* Nb-Ir-Ru compound Nb₃IrRu₂ (No. 123): LDA computed band gap 0.00 eV
* nickel arsenide NiAs₂ (No. 15), on the lattice of PdAs2: TASK computed band gap 0.26 eV [experiment: unstrained NiAs2 (β, rammelsbergite, marcasite type, Pnnm): band gap 0.05 eV (ceramic, approximate thermal gap from 400-500 K data, sintered sample, resistivity versus temperature)]
* Hg3ZnS4 (P-43m): HISS computed band gap 1.43 eV
* indium sulfide InS (No. 58), +1.6% biaxial strain in the (001) plane: mBJ (remark: doubtful: the result may owe much to the strain of another method's geometry) computed band gap 2.16 eV [experiment: unstrained InS (Pnnm): band gap 1.9 eV (single crystal, 300 K, optical measurements)]
* NaAgPo (P4/nmm): PBEsol computed band gap 0.00 eV
* Li₅PS (No. 123), +1.6% uniaxial strain along [001]: HSE06 computed band gap 2.02 eV
* Al₂In₂P₃As (No. 160): DD-r2SCANH computed band gap 1.69 eV
* Ga₂NP (No. 160), +3% biaxial strain in the (0001) plane: r2SCAN computed band gap 0.00 eV
* magnesium telluride MgTe (No. 216), +2% uniaxial strain along [110]: DSH computed band gap 3.64 eV [experiment: unstrained MgTe (F-43m): band gap 3.6 eV]
* tetragonal KN₃, -1% uniaxial strain along [100]: HSE06 computed band gap 5.56 eV
* titanium sulfide TiS (No. 189): HISS computed band gap 0.00 eV
* 1T-SnSe₂ (No. 164): LDA computed band gap 0.48 eV [experiment: band gap 0.97 eV (trigonal)]